## TaGeSi [I4mm], +1.5% biaxial strain in the (001) plane
PBEsol results
atomic volume: 15.5 A^3/atom

## LaAgPb5 [P4/mmm]
PET-OMAD-S (machine-learned potential) results
atomic volume: 29.0 A^3/atom

## B3 zinc(II) oxide, +1% biaxial strain in the (111) plane
PBEsol+D3(BJ) results
atomic volume: 11.8 A^3/atom
measured: unstrained ZnO (P63mc): volume = 11.80 Å³/atom (diffraction)

## NaSn3 [Pm-3m], +1.2% uniaxial strain along [001]
r²SCAN results
atomic volume: 26.2 A^3/atom

## In2GaAlN4 [Cm]
PBE results
atomic volume: 13.6 A^3/atom

## Mg5ZnO6 [Cmmm], at 2.5 GPa
rigid-ion Morse (force field) results
atomic volume: 9.3 A^3/atom

## InGaAs2 [P3m1]
BLYP+D3 results
atomic volume: 27.1 A^3/atom

## Cs2SnPbI6 [P4/m]
PET-OMat-S (machine-learned potential) results
atomic volume: 49.7 A^3/atom

## Ag2Co2AlGaO6 [Pmm2], +1.2% biaxial strain in the (001) plane
PBE results
remark: not the ground state
atomic volume: 11.8 A^3/atom

## TaNbP4 [Cm], +2.4% uniaxial strain along [100]
PBEsol results
atomic volume: 15.8 A^3/atom

## ScTaIn2As2 [F222]
PBEsol results
atomic volume: 18.9 A^3/atom

## KLiSnN2 [P-4m2]
PET-OMat-S (machine-learned potential) results
atomic volume: 17.6 A^3/atom

## Zr2TaMoC4 [C2/m]
PBE results
atomic volume: 11.8 A^3/atom

## Ga4Cl7 [R-3m], at 2 GPa
r²SCAN results
atomic volume: 24.4 A^3/atom

## NiAgAl2 [R3m], +1.5% biaxial strain in the (0001) plane
PW91 results
atomic volume: 15.3 A^3/atom

## ordered ZnS0.2Te0.8 [R3m]
PBEsol results
atomic volume: 26.2 A^3/atom

## Pb7SnS4Se4 [Cmmm]
MACE-MPA-0 (machine-learned potential) results
atomic volume: 28.5 A^3/atom

## NaCrO2 (sodium chromite) [C2/m], -4.5% biaxial strain in the (001) plane
MACE-MPA-0 (machine-learned potential) results
remark: doubtful
atomic volume: 10.1 A^3/atom

## CuNiMn4O8 [F-43m]
CHGNet 0.3.0 (machine-learned potential) results
atomic volume: 11.0 A^3/atom

## Mo (molybdenum) [I4/mmm]
r²SCAN results
atomic volume: 16.0 A^3/atom
measured: Mo (Im-3m): volume = 15.57 Å³/atom (diffraction)

## wurtzite boron nitride, -2% biaxial strain in the (10-10) plane
non-SCC DFTB (tight binding) results
atomic volume: 6.1 A^3/atom
measured: unstrained BN (F-43m): volume = 5.91 Å³/atom (diffraction)

## β-GaSe [P63/mmc], +1.2% biaxial strain in the (0001) plane
CHGNet 0.3.0+D3(BJ) (machine-learned potential) results
atomic volume: 24.1 A^3/atom
measured: unstrained GaSe (P63/mmc): volume = 24.24 Å³/atom (diffraction)

## GeSi2O6 [C2]
rigid-ion Morse (force field) results
atomic volume: 13.7 A^3/atom

## K2CuGaCl6 [Fm-3m]
SevenNet-0 (machine-learned potential) results
atomic volume: 24.2 A^3/atom